Computed values

[DFT-LDA] Pt5Al (Cmmm), (010) surface, 11.7 Å film (remark: doubtful: it includes the strain energy of another functional's geometry): specific surface energy = 2.17 J/m²
[hybrid DFT (HSE06)] rhombohedral Al3RhCa2 (R-3m), Sr_Ca, 1 in 8: electronic density of states near the Fermi level (within about 0.4 eV) = 0.401 states/eV per atom
[DFT (r2SCAN)] Ni3Zn2B (C2/m), Ga substituting for B, 1 in 6: unit-cell parameter a = 16.92 angstrom, lattice parameter b = 2.635 angstrom, lattice constant c = 6.165 angstrom, ⟨d_NN⟩ (dopant site, 7-fold coordination) = 2.282 angstrom, relative variation of the volume per atom = 2.855 %
[HISS] tetragonal SnS(100) surface (I4/m), 5.5 Å film: EA = 3.59 eV; vs experimental value: SnS (orthorhombic (GeS-type, Pnma)): electron affinity = 3.78 eV ((100) face, photoemission plus optical absorption)
[hybrid DFT (HSE06)] orthorhombic AlPd5Sc2 (Pbam), Cd_Pd (next to 2 Al, 7 Pd and 4 Sc), 1 in 20: electronic density of states near the Fermi level (within about 0.4 eV) = 0.429 states/eV per atom
[rSCAN] Na2TaBiO6 (R3), Cd substituting for Na (site 2 of 2), 1 in 8 (remark: doubtful: it includes the strain energy of another functional's geometry): substitutional energy = 1.13 eV
[PBEsol+D3] tetragonal In4SiCS2 (I-42m): polycrystalline transverse sound velocity = 2.404 km s⁻¹, Debye temperature Θ_D from the average sound velocity = 282.2 K
[hybrid DFT (HSE06)] tetragonal Mo2Ti3Ta (P4/mmm): electronic density of states near the Fermi level (within about 0.4 eV) = 1.069 states/eV per atom
[DFT (r2SCAN)] monoclinic SnGe7Si4 (Pm): unit-cell parameter a = 6.935 angstrom, lattice parameter b = 4.006 angstrom, lattice constant c = 9.810 angstrom
[hybrid DFT (HSE06)] trigonal AlInCaF6 (P312), Cu_Ca, 1 in 6 (remark: doubtful): calculated largest energy gap near the Fermi level = 3.101 eV
[hybrid DFT (HSE06)] MgZn2-type EuMg2(10-10) surface, 5.4 Å film: net magnetization = 2.42 μ_B/atom
[DFT (r2SCAN)] hexagonal Zr8Ti (P6/mmm): unit-cell parameter a = 8.646 angstrom, lattice constant c = 3.110 angstrom, theoretical density = 6.415 g/cc, mean nearest-neighbour distance = 2.927 angstrom, mean Zr–neighbor distance (11 nearest neighbors) = 3.169 angstrom
[r2SCAN+SOC] hexagonal Ru2B3 (P6_3/mmc), S_B (6-fold site), 1 in 24 (remark: doubtful: it includes the strain energy of another functional's geometry): substitutional energy = 2.45 eV
[DFT (PBEsol)] tetragonal Ga3Ni2Co (P4/mmm), Mn_Co, 1 in 4: substitutional energy = 0.57 eV
[PET-OMAD-S (machine-learned potential)] GaAl4N5 (Immm): Hill-averaged shear modulus G_H = 194.6 GPa, VRH Young's modulus = 466.4 GPa, Poisson's ratio (Hill) = 0.198, longitudinal sound speed in the polycrystalline material = 10.35 km s⁻¹, polycrystalline transverse sound velocity = 6.351 km s⁻¹, Debye temperature Θ_D from the average sound velocity = 1022 K
[hybrid DFT (HSE06)] trigonal Ga3In2ScN6 (P3m1) (remark: doubtful: it includes the strain energy of another functional's geometry): ΔH_f = -0.52 eV/atom
[DFT (PBEsol)] LaSiO3F (P-62m): ΔH_f = -3.13 eV/atom
[DFT-LDA] monoclinic PtVS2Se2 (C2/m), atomically thin sheet, 1 layer (remark: doubtful): E_vac − E_F = 5.62 eV
[hybrid DFT (HSE06)] orthorhombic Pt8Cr2V(001) surface (Immm), 11.5 Å film: electronic density of states near the Fermi level (within about 0.2 eV) = 0.398 states/eV per atom, spin polarization near E_F = 14.15 %, largest local spin magnetic moment μ_spin = 3.674 μ_B
[HLE17] trigonal InSbSe3 (P3m1), atomically thin sheet, 1 layer (remark: doubtful): EA = 5.65 eV
[DFT (r2SCAN)] tetragonal PdRhSc2 (P4/mmm), Li_Pd, 1 in 8: electronic density of states near the Fermi level (within about 0.4 eV) = 0.559 states/eV per atom
[hybrid DFT (HSE06)] trigonal SnPb5Se6 (P-3m1), Vac_Se^× (site 2 of 3), 36-atom cell, from the pure elements (remark: doubtful: it includes the strain energy of another functional's geometry): formation energy = 2.47 eV
[HSE12] orthorhombic CuYO3(100) surface (Pnma), 9.3 Å film: valence band maximum below the vacuum level = 7.09 eV
[r2SCAN+SOC] HfAgCuIn (F-43m), (110) surface, 13.8 Å film (remark: doubtful: the cells may differ in a second way, such as a distortion that only some of them made, so their differences needn't come from the stated change): E_vac − E_F = 4.29 eV
[BEEF-vdW] cubic CoIrGe2 (Fm-3m), Ga_Ge, 1 in 16 (remark: doubtful: the average over energy may be far from the value at the Fermi level itself, and can even change the other way): electronic density of states near the Fermi level (within about 0.4 eV) = 0.554 states/eV per atom, spin polarization near E_F = -18.22 %
[DFT (PBEsol)] NiB (I41/amd), (110) surface, 5.2 Å film: E_vac − E_F = 5.40 eV
[r2SCAN+SOC] monoclinic Zn5Cu4Ba2(100) surface (C2/m), 5.1 Å film: calculated E_g = 0.00 eV
[r2SCAN+D3(BJ)] monoclinic SbSI (C2/m), Se_I, 1 in 12: substitutional energy = 1.54 eV
[PBEsol+DMFT] alpha-V2O5 (Pmmn), Cu substituting for V, 1 in 8: largest paramagnetic-state d-shell local moment at long times = 1.499 μ_B, max. instantaneous d moment = 1.620 μ_B
[MS1] Fe2Pd6Au (Fmmm), neutral H interstitial, 27-atom cell, from the pure elements (remark: doubtful: it includes the strain energy of another functional's geometry): formation energy = 0.15 eV
[DFT (PBEsol)] tetragonal Ni15CoFe4 (P4/mmm), Mn_Fe (site 2 of 2), 12.5% Mn: electronic density of states near the Fermi level (within about 0.4 eV) = 0.960 states/eV per atom, spin polarization near E_F = -58.40 %, total magnetization of the cell = 46.2 μ_B, largest local spin magnetic moment μ_spin = 3.192 μ_B
[DFT (PBEsol)] Sc2S3 (Fddd), Na substituting for Sc (site 1 of 2), 1 in 16 (remark: doubtful): substitutional energy = 5.45 eV